Simulation summary

CdZnS2 [P3m1], -0.75% uniaxial strain along [1-100] by Stillinger-Weber (force field) → volume 22.1 A^3/atom
t-zirconium(IV) oxide by PW91 → volume 11.4 A^3/atom; vs experiment: volume 11.13 Å³/atom (diffraction)
wurtzite GaN [P63mc] by LDA → volume 11.2 A^3/atom; vs experiment: volume 11.52 Å³/atom (diffraction)
Hf3NbN4 [R-3m] by PET-OMat-S (machine-learned potential) → volume 11.5 A^3/atom
14H-carborundum by GGA-PBEsol → volume 10.4 A^3/atom; vs experiment: volume 10.35 Å³/atom (diffraction)
tetragonal ordered Mg0.2Hg0.8S [#82] by r²SCAN → volume 25.4 A^3/atom
monoclinic Ge2Sc2Se2Te3 [#8] by GGA-PBEsol → volume 26.0 A^3/atom
orthorhombic CdSnSSe [#38], under 6 GPa pressure by r²SCAN → volume 21.9 A^3/atom